Ce2(CN2)3 (C2/m); DFT-r2SCAN; enthalpy of formation: -0.85 eV per atom
Te3Tl2 (Cc); r2SCAN+rVV10; enthalpy of formation: -0.18 eV per atom [expt.: Te3Tl2 (C2/c): formation enthalpy -90.2 kJ/mol (at 298 K, by electromotive force measurements)]
CrLi4O6Ti (C2); r2SCAN+U; enthalpy of formation: -2.55 eV per atom
B2F2O3Sn (P31m); DFT-r2SCAN; enthalpy of formation: -2.52 eV per atom
Sc15W16MoN48 (P1); DFT-r2SCAN; enthalpy of formation: -1.05 eV per atom
Cu2HgGeTe2S2 (C2); DFT-r2SCAN; enthalpy of formation: -0.24 eV per atom
AsGa3O7 (R3m); DFT-r2SCAN; enthalpy of formation: -1.81 eV per atom
La2Pt4AlSi3 (P-4m2); DFT-r2SCAN; enthalpy of formation: -1.20 eV per atom
Cu6LuO8 (Fm-3m); r2SCAN+U+rVV10; enthalpy of formation: -1.25 eV per atom
MnNi2Te3 (P63/mmc); rev-vdW-DF2; enthalpy of formation: -0.13 eV per atom
Hf3OZr (R-3); DFT-r2SCAN; enthalpy of formation: -1.19 eV per atom
NiSr4Zn3 (Pmm2); r2SCAN+rVV10; enthalpy of formation: -0.13 eV per atom
FeNb18O36Ti5 (P3); r2SCAN+U; enthalpy of formation: -2.76 eV per atom
Ti15OsS32 (C2/m); r2SCANh; enthalpy of formation: -1.43 eV per atom
Fe4Ge4Zr3 (Immm); DFT-r2SCAN; enthalpy of formation: -0.49 eV per atom
Mn2O4Sc (Imma); DFT-r2SCAN; enthalpy of formation: -2.65 eV per atom
BiIn7O28V8 (C2); DFT-r2SCAN; enthalpy of formation: -2.23 eV per atom
BiSbTeSe2 (R3m); HSE06+D3; enthalpy of formation: -0.31 eV per atom
PbSb2O6-type MnO6Sb2; DFT-r2SCAN; enthalpy of formation: -1.65 eV per atom
FeSi-type RuSi (P213); DFT-HSE06; enthalpy of formation: -0.86 eV per atom [expt.: RuSi (phase not stated): formation enthalpy -15.9 kcal/mol, or -0.345 eV/atom (298 K)]
pyrite-type PtP2 (Pa-3); r2SCAN+rVV10; enthalpy of formation: -0.80 eV per atom
monoclinic Ag3O4V; DFT-r2SCAN; enthalpy of formation: -1.26 eV per atom
Ag4LaMg (Cmmm); DFT-r2SCAN; enthalpy of formation: -0.23 eV per atom
Bi16Sn15RuO56 (P-1); DFT-r2SCAN; enthalpy of formation: -1.59 eV per atom
HfO5Sr3 (I4/mcm); r2SCANh; enthalpy of formation: -3.13 eV per atom
PuNi3-type Ni3Pr; DFT-r2SCAN; enthalpy of formation: -0.23 eV per atom
BaO6Ta2 (Imma); DFT-r2SCAN; enthalpy of formation: -3.16 eV per atom
Hg2Mg3Se5 (Imm2); r2SCAN+rVV10; enthalpy of formation: -0.95 eV per atom
Mg4S6Si (Cc); DFT-r2SCAN; enthalpy of formation: -1.42 eV per atom
O3PbZr (Amm2); DFT-r2SCAN; enthalpy of formation: -2.71 eV per atom
BaCd7Mg8O16 (P-1); r2SCANh; enthalpy of formation: -2.09 eV per atom
La5PS4 (I4/mmm); r2SCAN+rVV10; enthalpy of formation: -2.36 eV per atom